DFT results

Within r2SCAN+D4, B6P (#166) is found to have a theoretical minimum direct band gap of 2.74 eV.
Within PBE0, Y2Mo4O15 (P21/c) is found to have a theoretical minimum direct band gap of 5.80 eV.
Within G0W0 from r2SCAN, SnGeS3 (#14) (structure from r2SCAN with the rVV10 vdW correction) is found to have a theoretical minimum direct band gap of 2.72 eV. When it is measured, the band gap is 2.23 eV.
eulytite (Bi4Si3O12) was studied in r2SCANh, where its theoretical minimum direct band gap equals 5.41 eV. As measured, Bi4Si3O12 (I-43d) has an optical gap of 4.35 eV (single crystal, transmission cut-off wavelength).
Within G0W0 from HSE06, trirutile-type Ta2NiO6 (geometry optimized at the r²SCAN+U level) is found to have a theoretical minimum direct band gap of 4.91 eV.
MnGdO3 (#62) was studied in LAK, where its theoretical minimum direct band gap equals 0.45 eV.
Within r2SCANh, fergusonite NbSmO4 (remark: 4f levels left out) is found to have a theoretical minimum direct band gap of 5.19 eV. As measured, it has a band gap of 4.95 eV (monoclinic fergusonite, powder, UV-vis diffuse reflectance).
Within PBE0, LaRhO3 (Pnma) is found to have a theoretical minimum direct band gap of 2.91 eV. When it is measured, the band gap is 1.6 eV.
Within vdW-DF2, CaZn2P2 (P-3m1) is found to have a theoretical minimum direct band gap of 0.75 eV.
Within r2SCAN0, pyrophanite (TiMnO3) (#148) is found to have a theoretical minimum direct band gap of 4.92 eV.
Within HSE06, corrected for spin-orbit coupling, PbCsI2Br (#62) is found to have a theoretical minimum direct band gap of 1.33 eV.
Within r2SCAN+D3, stibiocolumbite (NbSbO4) is found to have a theoretical minimum direct band gap of 3.02 eV. Experiment gives it a band gap of 3.1 eV (powder).